First-principles data

CaGe₄Ni₄Zr [C2/m], under biaxial strain of -0.5% in the (100) plane / PBEsol / mean atomic volume 15.1 Å³/atom
Cd₃S₃SeZn [Pm] / PET-MAD-S 1.6 (machine-learned potential) / mean atomic volume 24.6 Å³/atom
Ag₆Co₅Ni [P3m1] / PBE / mean atomic volume 14.5 Å³/atom
Bi₃Eu₃Y₂ [P6₃/mcm] / PBE+U / mean atomic volume 33.5 Å³/atom
GaInMn₂O₅ [P6₃/mmc] / PBE+U / mean atomic volume 13.0 Å³/atom
Mg₆SSe₄Te [P3m1] / PET-OMat-S (machine-learned potential) / mean atomic volume 27.4 Å³/atom
1T-Se₂Sn [P3̄m1] / LDA / mean atomic volume 24.4 Å³/atom; vs observed: volume 25.73 Å³/atom (diffraction)
1T-HfS2 [P-3m1] / PBE+D3(BJ) / mean atomic volume 21.5 Å³/atom